orthorhombic Ga3 P2 Sb1 in Imm2 | r2SCAN0 | calculated smallest direct gap: 2.225 eV [experiment: Ga3 P2 Sb1 (alloy, F-43m): band gap 1.65 eV (film)]
tetragonal O2 Pb1 S1 Ti1 in P4/mmm, at 5 GPa | GGA-PBEsol | lowest optical phonon at the zone centre (negative if imaginary): -228.0 cm⁻¹
monoclinic Ge6 Si5 Sn1 in C2, under biaxial strain of +2% in the (010) plane, other dimensions fixed | GGA-PBEsol | energy relative to the unstrained cell: 9.303 meV/atom | mean in-plane stress, positive in tension: 3.197 GPa
rhombohedral Ag2 Nb1 O6 Ta1 in R3 | SevenNet-l3i5 (machine-learned potential) | volume: 12.7 Å³ per atom